DFT results

ZrRu2Ge in P4/mmm by PBEsol -> volume per atom 15 Å³ per atom
NiO6SeSr in P312, at 6 GPa by PBEsol -> volume per atom 12 Å³ per atom
defect chalcopyrite cadmium indium telluride, at 3 GPa by vdW-DF3-opt2 -> volume per atom 32 Å³ per atom; vs experiment: CdIn2Te4 (I-4) at ambient pressure: volume 34.10 Å³/atom (diffraction)
N3Nb2V in Amm2 by r2SCAN -> volume per atom 10 Å³ per atom